Computed values

crystal	symmetry	system	measured	theory	remark	result
PtCoLaAs<sub>2</sub>	I-4m2, #119	-	-	PBEsol+SOC	-	net magnetic moment μ 0.26 Bohr magnetons per atom
MoLi<sub>2</sub>NaF<sub>6</sub>	R-3, #148	under uniaxial strain of -3% in the [0001] direction	-	mBJ	-	net magnetic moment μ 0.30 Bohr magnetons per atom
AgNa<sub>3</sub>Cs<sub>2</sub>F<sub>6</sub>	C2, #5	-	-	SevenNet-l3i5 (machine-learned potential)	-	formation energy per atom -2.43 eV per atom
Li2InGaSe4	I-4	at 3 GPa	-	r2SCAN	-	lowest optical-branch frequency at the BZ center (negative for an imaginary mode) 64.26 cm-1; mean high-frequency relative permittivity 5.446; polarization-averaged long-wavelength refractive index 2.334; optical birefringence (extraordinary minus ordinary) 0.066
W4Nb3	I4/mmm	-	-	PET-OMat-S (machine-learned potential)	without LO-TO splitting	highest phonon wavenumber at q = 0 (without LO–TO splitting) 248 cm-1
ScMo5	C2/m	-1.5% biaxial strain in the (001) plane	-	r2SCAN+SOC	-	mean atomic volume 15.9 A^3/atom
In<sub>2</sub>Tl<sub>3</sub>I<sub>5</sub>	C2/m, #12	-	-	PET-MAD-S 1.6 (machine-learned potential)	-	mean atomic volume 42.9 A^3/atom
dhcp Pd	-	-	Pd (Fm-3m): volume = 14.75 Å³/atom (diffraction)	LDA	-	mean atomic volume 14.2 A^3/atom
α-GaN	-	+3% (10-10) biaxial strain, out-of-plane dimension fixed	-	Tersoff (force field)	-	strain energy 28.87 meV per atom; avg. in-plane stress (+ = tension) 12.74 GPa
InK<sub>2</sub>F<sub>5</sub>	P4/mmm, #123	-	-	r2SCAN+D3(BJ)-ATM	-	mean atomic volume 19.0 A^3/atom
ordered Na<sub>0.5</sub>Li<sub>0.5</sub>InSe<sub>2</sub>	I-4, #82	-	-	r2SCAN	-	computed electronic band gap 2.04 eV
Li3Sb	Fm-3m	+2.4% shear strain between [110] and [001]	-	HSE06	-	lowest optical-branch frequency at the BZ center (negative for an imaginary mode) 157.1 cm-1
Au<sub>4</sub>CuY	R3m, #160	-	-	HSEsol	-	computed electronic band gap 0.00 eV
AlGaBeSe<sub>4</sub>	I-4, #82	+1.6% (001) biaxial strain	-	WC	-	mean atomic volume 22.4 A^3/atom
TaMoN	P4/nmm, #129	-	volume = 12.34 Å³/atom (diffraction)	r2SCAN+rVV10+SOC	-	mean atomic volume 12.6 A^3/atom
AlScCu<sub>2</sub>Se<sub>4</sub>	I-42m, #121	+0.5% (001) biaxial strain	-	PBEsol	-	mean atomic volume 22.4 A^3/atom